Simulation summary

formula	symmetry	system	method	remark	result	experiment
monoclinic wolframite ScNbO4	-	La on the Sc site (LaSc), 1 out of 4	DD-RSH-CAM	-	computed widest gap near the Fermi level 6.151 eV; computed gap between filled and empty levels 6.151 eV	ScNbO4 (P2/c): optical gap = 4.8 eV (from a fit with excitons, not a Tauc plot, at room temperature, by diffuse reflectance, on a powder)
As1 B5 N3 P1	Imm2	neutral As-site vacancy (VAs), supercell of 50 atoms	HSE	-	computed widest gap near the Fermi level 2.005 eV; computed gap between filled and empty levels 0.000 eV	-
Ga7P6As	R3	Sb substituting for P (site 1 of 2), 1 in 12	HSE	-	computed widest gap near the Fermi level 2.111 eV; computed gap between filled and empty levels 2.111 eV	-
Ca1 Cr1 F5	C2/c	O on the F site (OF) (site 2 of 3), 1 out of 20	PBEsol0	-	computed widest gap near the Fermi level 3.859 eV; computed gap between filled and empty levels 3.859 eV; net spin moment of the cell 11 μB; largest spin moment on one atom 2.546 μB	-
Hf1 O6 Pb1 Sc2	R3	-	M05	-	computed widest gap near the Fermi level 4.955 eV; computed gap between filled and empty levels 4.955 eV	-
Ni1 O6 Sr1 Te1	P312	neutral Ar in an interstitial position (Ar_i), supercell of 27 atoms	r2SCAN+rVV10	-	computed widest gap near the Fermi level 1.167 eV; computed gap between filled and empty levels 1.167 eV	-
Ga1 Sb1	-	P on the Sb site (PSb), 1 out of 16	PBE0	-	computed widest gap near the Fermi level 1.525 eV; computed gap between filled and empty levels 1.525 eV	undoped Ga1 Sb1 (F-43m): band gap = 0.68 eV (300 K)
C7 Si6 Ti1	Imm2	Ge on the C site (GeC) (site 4 of 4), 2.86% Ge doping	HISS	doubtful: the cell isn't fully relaxed	computed widest gap near the Fermi level 2.110 eV; computed gap between filled and empty levels 2.110 eV	-
2H-BaNiO3	P63/mmc	Cd substituting for Ni, 1 in 6	HSE	-	computed widest gap near the Fermi level 1.704 eV; computed gap between filled and empty levels 1.387 eV; net spin moment of the cell 2 μB; largest spin moment on one atom 0.305 μB	-
RbSbS2	P-1	Se substituting for S (site 3 of 4), 1 in 16	r²SCAN	-	computed widest gap near the Fermi level 2.211 eV; computed gap between filled and empty levels 2.211 eV	-
In4GaAlN6	P3	-	r²SCAN	-	computed widest gap near the Fermi level 0.791 eV; computed gap between filled and empty levels 0.791 eV	-
Nb1 O10 Ta2 V1	Amm2	Ti on the Ta site (Ti_Ta) (site 1 of 2), 1 out of 4	HSE	-	computed widest gap near the Fermi level 2.636 eV; computed gap between filled and empty levels 0.000 eV; net spin moment of the cell 1 μB; largest spin moment on one atom 0.156 μB	-
Li4 S1 Se1	P4/mmm	Cl on the S site (ClS), 1 out of 4	PBEsol+SOC	-	computed widest gap near the Fermi level 2.590 eV; computed gap between filled and empty levels 0.000 eV	-
As1 Ga4 P3	Pm	Si on the Ga site (SiGa) (site 1 of 4), 1 out of 16	HSE	-	computed widest gap near the Fermi level 0.891 eV; computed gap between filled and empty levels 0.000 eV	GaP0.75As0.25 (alloy, F-43m): band gap = 2.12 eV (300 K, indirect, single-crystal epitaxial film, optical measurement)
Sn2 Sr1 Te3	C2/m	-	HSE	-	computed widest gap near the Fermi level 1.167 eV; computed gap between filled and empty levels 1.167 eV	-
Hf1 Mo1 Sb4	Cm	As on the Sb site (AsSb) (next to 3 Hf and 2 Mo), 1 out of 32	PBE0-1/3	doubtful	computed widest gap near the Fermi level 1.128 eV; computed gap between filled and empty levels 1.128 eV	-
As2 B5 N2 P1	Cm	-	HSE	-	computed widest gap near the Fermi level 1.397 eV; computed gap between filled and empty levels 1.397 eV	-
CsKZnSn	P21/m	Rb substituting for Cs, 1 in 8	CAM-B3LYP	doubtful	computed widest gap near the Fermi level 3.092 eV; computed gap between filled and empty levels 3.092 eV	-
Ge2SSe3	Cm	Te substituting for Se (site 3 of 3), 5.56% Te	MGGAC	-	computed widest gap near the Fermi level 1.858 eV; computed gap between filled and empty levels 1.858 eV	-
Ba2YB2O6Cl	P21/m	neutral O vacancy (site 2 of 4), 48-atom cell	HSE	-	computed widest gap near the Fermi level 3.326 eV; computed gap between filled and empty levels 3.326 eV	-
SrCa2WN4	Pmn21	Ba substituting for Sr, 1 in 4	GGA-PBEsol	-	computed widest gap near the Fermi level 2.665 eV; computed gap between filled and empty levels 2.665 eV	-
CoC6N6H3	P-31m	-	HISS	-	computed widest gap near the Fermi level 7.762 eV; computed gap between filled and empty levels 7.762 eV	-
Cs1 N9 Sr1	C2/c	-	HSE	-	computed widest gap near the Fermi level 5.187 eV; computed gap between filled and empty levels 5.187 eV	-
As1 Ga1 S3 Se1	P1	neutral Se antisite on the S site (SeS) (site 2 of 3), supercell of 36 atoms	HSE	-	computed widest gap near the Fermi level 2.409 eV; computed gap between filled and empty levels 2.409 eV	-